1. Ga₄As₃Sb (space group P-4m2, No. 115): PET-OMAD-S (machine-learned potential) VRH shear modulus G 34.73 GPa, Young's modulus (Voigt–Reuss–Hill average) 86.78 GPa, elastic constant C11 110.3 GPa, elastic constant C12 20.72 GPa, elastic constant C13 42.04 GPa, elastic constant C33 88.97 GPa
2. Ru₂CoAgAl₆ (space group Amm2, No. 38): PET-OMat-S (machine-learned potential) VRH shear modulus G 69.60 GPa, Young's modulus (Voigt–Reuss–Hill average) 180.2 GPa, Poisson's ratio (Hill) 0.294, polycrystalline longitudinal elastic wave velocity v_l 6.176 km s⁻¹, transverse sound velocity v_t of the polycrystalline aggregate 3.334 km s⁻¹, Θ_D (elastic) 458.8 K
3. In₂PAs (space group P4/mmm, No. 123): GFN1-xTB (tight binding) VRH shear modulus G 40.56 GPa, Young's modulus (Voigt–Reuss–Hill average) 107.0 GPa, elastic constant C11 155.9 GPa, elastic constant C12 127.2 GPa, elastic constant C13 6.89 GPa, elastic constant C33 290.7 GPa
4. TiZnAl (space group P6₃/mmc, No. 194): r2SCAN VRH shear modulus G 90.04 GPa, Young's modulus (Voigt–Reuss–Hill average) 215.8 GPa, elastic constant C11 242.5 GPa, elastic constant C12 69.01 GPa, elastic constant C13 62.36 GPa, elastic constant C33 205.7 GPa
5. Sc₃Ga (space group Pm-3m, No. 221): SevenNet-0 (machine-learned potential) VRH shear modulus G 11.77 GPa, Young's modulus (Voigt–Reuss–Hill average) 33.44 GPa, structural energy difference relative to the P63/mmc form 7.38 meV/atom, Poisson's ratio (Hill) 0.421
6. chromium nitride (space group I4/mmm, No. 139): PET-OMat-S (machine-learned potential) VRH shear modulus G 135.2 GPa, Young's modulus (Voigt–Reuss–Hill average) 330.2 GPa, Poisson's ratio (Hill) 0.221, polycrystalline longitudinal elastic wave velocity v_l 7.783 km s⁻¹, transverse sound velocity v_t of the polycrystalline aggregate 4.658 km s⁻¹, Θ_D (elastic) 743.4 K; vs expt.: CrN (B1-NaCl, Fm-3m): Young's modulus = 400 GPa; CrN (Fm-3m): Poisson's ratio = 0.22 (film)
7. Au₃NbS₃Se (space group R3m, No. 160): PET-OMat-S (machine-learned potential) VRH shear modulus G 15.85 GPa, Young's modulus (Voigt–Reuss–Hill average) 41.18 GPa, elastic constant C11 53.47 GPa, elastic constant C12 22.19 GPa, elastic constant C13 25.96 GPa, elastic constant C33 52.09 GPa
8. HfZr2PtSe8 (space group P1): PET-OMat-S+D3(BJ) (machine-learned potential) VRH shear modulus G 22.91 GPa, Young's modulus (Voigt–Reuss–Hill average) 57.15 GPa, highest Γ-point phonon frequency of the simulation cell 261.8 1/cm, relative energy vs. P2/m ordering 13.20 meV/atom, Poisson's ratio (Hill) 0.247